| compound | space group | case | theory | remark | result | measured |
|---|---|---|---|---|---|---|
| BC3Mo6 | Amm2 | - | DFT-PBEsol | - | enthalpy of formation 0.05 eV/atom | - |
| HgS6Zn5 | P3m1 | - | DFT-PBE | - | direction-averaged hole mass mh (harmonic mean) 0.521 m₀ | - |
| TiTaN2 | P-6m2 | at 4 GPa | DFT-r2SCAN | - | unit-cell parameter a 2.934 Å; cell parameter along the c axis 5.334 Å; mass density 10.72 g/cm³; mean distance to the closest neighbouring atom 2.150 Å; average nearest-neighbor distance at the 6-coordinate Ta site 2.167 Å | - |
| C3GePb4 | P-4m2 | +2% biaxial strain in the (001) plane | DFT-r2SCAN | - | unit-cell parameter a 3.954 Å; cell parameter along the c axis 11.34 Å; mass density 8.776 g/cm³; mean distance to the closest neighbouring atom 2.394 Å; d_min(Ge–first shell) 2.703 Å; largest Ge–ligand distance in the first coordination shell 2.703 Å | - |
| AlAs3Ga2 | P3m1 | -1.2% biaxial strain in the (0001) plane | DFT-PBEsol | - | direction-averaged hole mass mh (harmonic mean) 0.141 m₀; total energy per atom referenced to zero strain 3.630 meV/atom; mean in-plane stress σ∥ (positive = tensile) -2.062 GPa | - |
| MoTe2 | - | freestanding sheet | DFT-PBEsol | - | unit-cell parameter a 3.483 Å; mean distance to the closest neighbouring atom 2.700 Å; thickness excluding van der Waals radii 3.605 Å; d_min(Te–first shell) 2.700 Å; largest Te–ligand distance in the first coordination shell 2.700 Å | - |
| F4MgZn | Cmmm | -1.6% uniaxial strain along [010] | HSE06@PBE | - | computed band gap 7.73 eV | - |
| BiF8Ta | Cmmm | at 1.5 GPa | PBE+D3(BJ) | - | computed band gap 3.01 eV | - |
| rhombohedral KNbO3 | R3m | +1.6% biaxial strain in the (0001) plane | DFT (LDA) | - | volume 12.7 Å3/atom | unstrained KNbO3 (P4mm): volume 12.98 Å³/atom (diffraction) |
| GaN | - | freestanding sheet | DFT-r2SCAN | - | lowest optical phonon frequency at Γ (imaginary shown as negative) 290.1 1/cm | - |
| B2CSe | P3m1 | - | LAK | - | conduction-band effective mass 0.97 m₀ | - |
| MoW | Ama2 | +3.6% biaxial strain in the (010) plane, other dimensions held | DFT-PBEsol | - | mean distance to the closest neighbouring atom 2.628 Å; d_min(Mo–first shell) 2.556 Å; largest Mo–ligand distance in the first coordination shell 3.182 Å | - |
| Ga4MgO8Zn | F-43m | - | PBE0@PBE | - | computed band gap 5.36 eV | Zn0.5Mg0.5Ga2O4 (alloy, spinel, Fd-3m): optical gap 4.75 eV (single crystal, optical absorption) |
| BiIn | Pmmn | - | LDA (VWN) | - | DOS at EF 0.447 states/eV per atom; average Fermi velocity 10.33 10⁵ m/s | - |
| Ba2O6RuZr | P4/mmm | - | DFT-PBEsol | not the ground state | volume 13.7 Å3/atom | - |
| rock-salt BaS | - | - | DFT-r2SCAN | - | volume 33.1 Å3/atom | volume 32.58 Å³/atom (diffraction) |
| AsBrNaY | R3m | -2% biaxial strain in the (0001) plane | DFT (LDA) | - | total energy per atom referenced to zero strain 5.613 meV/atom; mean in-plane stress σ∥ (positive = tensile) -1.816 GPa | - |
| HfO6Sr2Ti | I4/m | - | DFT-PBE | - | enthalpy of formation -3.29 eV/atom | - |
| AsAu3 | Pm-3m | - | DFT-PBE | doubtful | average Fermi velocity 9.222 10⁵ m/s | - |
| Cu2O | Pn-3m | - | vdW-DF-cx | - | lowest optical phonon frequency at Γ (imaginary shown as negative) 68.63 1/cm | - |
| BiSbSe3 | - | freestanding sheet, +2.4% biaxial strain in its plane | DFT-HSE06 | doubtful | ionization energy 6.30 eV | - |
| B2Co3Gd | P6/mmm | -3% uniaxial strain along [0001] | DFT-r2SCAN | - | magnetic moment 1.32 μ_B/atom | unstrained B2Co3Gd (P6/mmm): saturation moment per atom 1.15 μB |
| LaRuSi | P4/nmm | -1.5% biaxial strain in the (001) plane | DFT-PBEsol | - | computed band gap 0.00 eV | - |
| NbSi4Ta3 | Pmmm | - | DFT-PBE | - | enthalpy of formation -0.09 eV/atom | - |
| MoSSe | - | freestanding sheet, +0.5% biaxial strain in its plane | Stillinger-Weber (force field) | without LO-TO splitting | top zone-centre optical mode 490 1/cm | - |
| orthorhombic tridymite (O2Si) | C222_1 | - | HSE06@PBE | - | computed band gap 7.42 eV | O2Si (amorphous): band gap 8.9 eV (approximate) |
| Ba2O6SnZr | P4/mmm | +1% uniaxial strain along [110] | revTPSS | - | computed band gap 3.56 eV | unstrained BaZr0.5Sn0.5O3 (alloy, Pm-3m): band gap 4.2 eV (UV-vis diffuse reflectance at room temperature) |
| Ag2AlAsZn2 | P4mm | - | DFT-PBEsol | - | mass density 7.325 g/cm³; mean distance to the closest neighbouring atom 2.636 Å; unit-cell parameter a 4.011 Å; cell parameter along the c axis 6.317 Å; average nearest-neighbor distance at the 4-coordinate Zn site 2.726 Å | - |
| Cl2KRb | P4/mmm | -2.4% uniaxial strain along [001] | PBE0 | - | computed Eg (direct) 6.995 eV | - |
| Cr3Fe3Ni2C2 | P-4m2 | - | DFT-PBEsol | doubtful | unit-cell parameter a 3.726 Å; cell parameter along the c axis 7.472 Å; mass density 7.441 g/cm³; mean distance to the closest neighbouring atom 2.011 Å; d_min(Ni–first shell) 2.590 Å; largest Ni–ligand distance in the first coordination shell 2.687 Å | - |
| O6Pb2ScTa | Pmm2 | - | DFT-PBE | - | unit-cell parameter a 4.046 Å; unit-cell parameter b 8.197 Å; cell parameter along the c axis 4.280 Å; mass density 8.613 g/cm³; mean distance to the closest neighbouring atom 2.061 Å | - |
| tetragonal O3W | P4/ncc | +3.6% biaxial strain in the (001) plane | GLLB-SC | doubtful | direction-averaged hole mass mh (harmonic mean) 1.955 m₀ | - |